First-principles data

eulytite-type bismuth germanate, palladium-on-germanium substitution, 1 out of 6 | r²SCAN | substitution energy 6.73 eV
VMo3 (Fm-3m), (110) surface, 6.5 Å film | HSE | theoretical energy band gap 0.00 eV
monoclinic strontium metaniobate (C2/m), chlorine-on-oxygen substitution (site 1 of 3), 1 out of 18 | GGA-PBEsol | M<sub>tot</sub> per cell 1 Bohr magnetons
Sc6SiSe5 (C2/m), (010) surface, 11.5 Å film | SevenNet-l3i5 (machine-learned potential) | surface energy σ 0.65 J/m2
orthorhombic Ti<sub>2</sub>CaO<sub>4</sub> (Cmcm), zirconium-on-titanium substitution, 1 out of 12 | GAM | N(E) within ~0.4 eV of E<sub>F</sub> 0.471 states/eV per atom
hexagonal V<sub>2</sub>Ti(10-10) (P6<sub>3</sub>/mmc), slab thickness = 13.0 Å | PET-OMAD-S (machine-learned potential) | surface energy σ 2.14 J/m2
wolframite-type magnesium tungstate | GGA-PBEsol | V/N 11.0 Å3/atom [observed: volume = 11.00 Å³/atom (diffraction)]
trigonal AlGaInSb<sub>3</sub> (P3m1), germanium-on-indium substitution (site 1 of 2), 1 out of 6 | GGA-PBEsol (remark: doubtful) | substitution energy 0.64 eV